MACE-MPA-0+D3(BJ) (machine-learned potential) run on PtS₂ [P3̄m1, trigonal], uniaxially strained by -1% along [112̄0] (remark: doubtful: it relaxed to a cell whose proportions differ from the given one's by over 8%; without LO-TO splitting) finished: maximum zone-center phonon frequency (no LO-TO splitting) = 326 cm-1; vs experiment: PtS2 (P-3m1): highest zone-centre phonon = 343 cm⁻¹ (film, Raman)
PBE+D3 run on MgS₂Se₂Zn₃ [P3m1, trigonal] (remark: without LO-TO splitting) finished: maximum zone-center phonon frequency (no LO-TO splitting) = 391 cm-1
SevenNet-l3i5 (machine-learned potential) run on CdHgS₃Zn [Imm2, orthorhombic] (remark: without LO-TO splitting) finished: maximum zone-center phonon frequency (no LO-TO splitting) = 281 cm-1
PBEsol run on ZrN [Fm-3m], on the lattice of InN (remark: without LO-TO splitting) finished: maximum zone-center phonon frequency (no LO-TO splitting) = 441 cm-1